## Ga6N2P2BiSb in P1
DFT (r2SCAN) results
atomic volume: 19.4 A^3/atom

## TlLaHgBr6 in P312, 1 GPa
HSEsol results
atomic volume: 34.7 A^3/atom

## Cs3As2Cl9 in P-3m1
DFT-PBEsol results
atomic volume: 29.6 A^3/atom

## ZrNi4Au in F-43m
DFT-PBEsol results
atomic volume: 12.8 A^3/atom

## NiAu4 in I4/m
DFT-PBEsol results
atomic volume: 15.7 A^3/atom

## AgSn2 in C2/m
PET-MAD-S 1.6 (machine-learned potential) results
atomic volume: 23.4 A^3/atom

## Cs2K2BeAs2 in R-3m
DFT-PBEsol results
atomic volume: 37.8 A^3/atom

## FeNbF6 in Fm-3m, biaxially strained by +0.5% in the (001) plane
DFT (LDA) results
atomic volume: 15.4 A^3/atom
experimental value: unstrained FeNbF6 (R-3): volume 14.85 Å³/atom (diffraction)

## SrBrCl in F-43m
PET-OMAD-S (machine-learned potential) results
atomic volume: 30.0 A^3/atom

## AlB3N4 in P-43m, 4 GPa
TM results
atomic volume: 6.9 A^3/atom

## SrLa2TiO6 in R-3
r2SCANh results
atomic volume: 14.6 A^3/atom

## Sc4ZnCd3Sn4 in Imm2
PET-MAD-S 1.6 (machine-learned potential) results
atomic volume: 21.3 A^3/atom

## CoGe2 in Fm-3m
SCAN results
atomic volume: 14.5 A^3/atom

## Ba2GdTaO6 in Fm-3m
DFT-PBEsol results
atomic volume: 15.2 A^3/atom

## CsCaCO3F in P-6m2
SevenNet-0 (machine-learned potential) results
atomic volume: 16.8 A^3/atom
experimental value: CsCaCO3F (P-62m): volume 16.19 Å³/atom (293 K, diffraction)

## AuZn in P213
r2SCAN+SOC results
atomic volume: 15.8 A^3/atom
experimental value: AuZn (Pm-3m): volume 15.58 Å³/atom (diffraction)

## V5Pd in Cmmm
DFT-PBEsol results
atomic volume: 13.2 A^3/atom

## MgZn2S3 in P-4m2
DFT-PBEsol results
atomic volume: 20.3 A^3/atom

## weberite-type La3TaO7, uniaxially strained by -3% along [010]
PET-MAD-S 1.6+D3(BJ) (machine-learned potential) results
atomic volume: 14.5 A^3/atom

## SrCaHf2N4 in P4mm
PET-OMAD-S (machine-learned potential) results
atomic volume: 15.9 A^3/atom

## SiC in P42/mnm
WC results
atomic volume: 10.8 A^3/atom
experimental value: SiC (R3m): volume 10.35 Å³/atom (diffraction)

## SnAuAgIn in I-4m2
DFT (r2SCAN) results
atomic volume: 21.0 A^3/atom

## Nb2H in C222
DFT (r2SCAN) results
atomic volume: 13.1 A^3/atom

## pyrite-type SiAs2 in Pa-3
PET-OMAD-S (machine-learned potential) results
atomic volume: 18.3 A^3/atom
experimental value: volume 18.21 Å³/atom (diffraction)

## CaIrZn in Imma
DFT (r2SCAN) results
atomic volume: 17.8 A^3/atom

## NbW2RuN4 in P3m1
DFT (r2SCAN) results
atomic volume: 10.3 A^3/atom

## stannite-type Cu2ZnSnSe4, biaxially strained by +2% in the (110) plane
GAM results
atomic volume: 26.2 A^3/atom
experimental value: unstrained Cu2ZnSnSe4 (I-42m): volume 22.93 Å³/atom (diffraction)

## L12 YAl3
SCAN results
atomic volume: 19.0 A^3/atom

## Li2InGaTe4 in I-4, 8 GPa
r2SCAN+SOC results
atomic volume: 26.3 A^3/atom

## NaCl-type MgSe, uniaxially strained by -2.25% along [111]
DFT (LDA) results
atomic volume: 19.3 A^3/atom

## InAl3P3As in P3m1
PET-MAD-S 1.6 (machine-learned potential) results
atomic volume: 22.4 A^3/atom

## Mg2TiO4 in C2/m
DFT (r2SCAN) results
atomic volume: 11.6 A^3/atom